DFT results

formula; symmetry; functional; average volume per atom [Å3/atom]; experiment
Li (lithium); No. 229; vdW-DF-cx; 21; volume 21.63 Å³/atom (293 K, diffraction)
strontium tin selenide (Sr₂SnSe₅); No. 18; RPBE; 30; volume 26.77 Å³/atom (293 K, diffraction)
β-HfB₂O₅; -; revTPSS; 9; -
U₃Si (triuranium silicide); No. 140; BLYP; 21; volume 19.77 Å³/atom (diffraction)
layered perovskite distrontium ruthenate; -; HSE06; 14; volume 13.60 Å³/atom (diffraction)
paraelectric antimony sulfoiodide; -; vdW-DF2; 35; volume 29.73 Å³/atom (diffraction)
α-VIr; No. 65; BLYP; 14; volume 13.67 Å³/atom (diffraction)
Ni₃Si (trinickel silicide); No. 221; PBEsol; 10; -
VCl₃ (vanadium(III) chloride); No. 148; SCAN; 24; volume 22.62 Å³/atom (diffraction)
gallium tin sulfide (Ga₂Sn₂S₅); No. 33; optB88-vdW; 24; volume 23.33 Å³/atom (diffraction)
full-Heusler Ni₂TiIn; -; HSE06; 14; -
tungsten oxide (W₁₀O₂₉); No. 10; MS2; 14; volume 13.67 Å³/atom (diffraction)